Computed values

Compound	Symmetry	lab value	Method	V/N [Å^3/atom]
copper manganese fluoride (CuMnF<sub>4</sub>)	P2/c, no. 13	-	r2SCAN+U	13.4
rubidium barium aluminum fluoride (RbBaAlF<sub>6</sub>)	F-43m, no. 216	-	HSE06	15.6
CsMgAuS2	Cmme	-	r²SCAN	27.4
thallium oxide (TlO)	P4mm, no. 99	-	rev-vdW-DF2	20.8
CrSCl	P-31m	-	r2SCAN+rVV10	18.8
Ba-Pd-Bi compound Ba<sub>3</sub>Pd<sub>2</sub>Bi<sub>12</sub>	I4/mmm, no. 139	-	PBE	32.8
Cr1 H2 Mn1 O4	Pc, no. 7	-	r2SCAN+U	9.2
B3 Be1 Si4 U2	Pmm2, no. 25	-	r²SCAN	13.1
titanium zinc oxide (Ti<sub>2</sub>ZnO)	P6<sub>3</sub>/mmc, no. 194	-	PBE	13.1
sodium barium iron oxide (NaBaFe<sub>2</sub>O<sub>6</sub>)	C2/m, no. 12	-	r²SCAN	13.6
Ac-Au-Zn compound AcAuZn	P6<sub>3</sub>/mmc, no. 194	-	PBE	25.8
Co1 F1 O3 P1	P6<sub>3</sub>mc, no. 186	-	r2SCAN+rVV10	11.1
Hf5 S8 Sn2 Te4	C2/m, no. 12	-	r2SCAN+rVV10	27.4
CaGa2P2	P63/mmc	-	HSE06	21.1
lanthanum actinium gallium oxide (LaAcGa<sub>2</sub>O<sub>6</sub>)	R32, no. 155	-	r²SCAN	12.1
barium beryllium oxide (BaBe<sub>3</sub>O<sub>4</sub>)	P6<sub>3</sub>22, no. 182	-	r²SCAN	10.8
lithium barium copper selenide (Li<sub>3</sub>BaCuSe<sub>3</sub>)	Pmma, no. 51	-	r2SCAN+rVV10	20.2
Tl2BeSe4	I-42m	-	r2SCAN+rVV10	26.3
barium chromium americium oxide (Ba<sub>2</sub>CrAmO<sub>6</sub>)	Fm-3m, no. 225	-	r2SCAN+U	14.1
Na2ZrF6	P-31m	Na2ZrF6 (P21/c): volume 13.34 Å³/atom (diffraction)	r2SCAN0	13.6
Hg2P2Se6	C2/c	volume 25.06 Å³/atom (diffraction)	r2SCAN+D4	25.8
eta-aluminium fluoride	-	AlF3 (R-3c): volume 10.92 Å³/atom (diffraction)	PBE	14.5
potassium copper sulfide (K<sub>2</sub>Cu<sub>8</sub>S<sub>7</sub>)	P3m1, no. 156	-	r²SCAN	17.9
cesium thallium tin telluride (CsTlSn<sub>2</sub>Te<sub>6</sub>)	P1, no. 1	-	r²SCAN	44.6